TiMnP in P-62m, no spin; r2SCAN; compression modulus: 226 GPa
Sr5Fe2MoO12 in R3; r2SCAN+U (remark: the magnetic order is undecided); magnetic moment per atom: 0.40 μB per atom
Gd2YbMg2 in I4/mmm; PBE; crystal density: 6.03 g/cc; cohesion energy: 2.47 eV per atom; total density of states (TDOS) at E_F: 1.26 per eV per atom
zinc-blende ZnTe; HSEsol; V/N: 28.0 Å³/atom [lab value: volume = 28.22 Å³/atom (diffraction)]
CsCl-type thallium iodide in Pm-3m; HSE06+D3; V/N: 35.5 Å³/atom [lab value: volume = 36.99 Å³/atom (diffraction)]
P4S6I2 in P1; r2SCAN+D4; V/N: 30.6 Å³/atom
Ca3PN in Pm-3m; r2SCAN+rVV10; magnetic moment per atom: 0.00 μB per atom
ordered AgTe0.5S1.5 in Cc; r2SCANh; calculated minimum direct band gap: 2.27 eV; crystal density: 5.12 g/cc; decomposition energy (negative if stable): -31 meV/atom
Bi2MnFeO6 in Pm; r2SCAN+U+rVV10; V/N: 13.1 Å³/atom
Li2BaSnSe4 in I-42m; PBE; magnetic moment per atom: 0.00 μB per atom
Fe2Ge in Cmcm; r2SCAN (remark: the magnetic order is undecided); magnetic moment per atom: 0.00 μB per atom
MgCrO4 (magnesium chromate) in Cmcm; PBE; calculated minimum direct band gap: 2.44 eV
Sr5Sn2P6 in Pbam; r2SCAN; V/N: 27.1 Å³/atom
KGd2CuMo4O16 in C2/c; r2SCAN; calculated minimum direct band gap: 1.17 eV
LiMgPO4 in Pnma; r2SCAN0; V/N: 9.8 Å³/atom [lab value: volume = 10.05 Å³/atom (diffraction)]
Cs2HgTe2 in Ibam; PBE; decomposition energy (negative if stable): -73 meV/atom
K3CuF5 in C2/c; r2SCAN; V/N: 16.2 Å³/atom
BaCu2O3 in I4_1/amd; r2SCAN; E_form: -1.46 eV per atom
Sc2InCl5F2 in P2/m; r2SCAN+rVV10; crystal density: 2.67 g/cc; decomposition energy (negative if stable): 25 meV/atom; cohesion energy: 4.60 eV per atom
Na9W2N7 in R3; HSE06; calculated minimum direct band gap: 1.94 eV
Cs2ZnSiS4 in C2; DD-r2SCANH with spin-orbit coupling; calculated band gap E_g: 5.84 eV
LiSnSbSe3 in P3m1; r2SCAN+rVV10; crystal density: 5.50 g/cc; decomposition energy (negative if stable): 29 meV/atom; cohesion energy: 3.27 eV per atom
MgS (magnesium sulfide) in Pm-3n; PBE; calculated band gap E_g: 3.05 eV
Pb2TiTcO6 in Pc; r2SCAN; calculated band gap E_g: 1.40 eV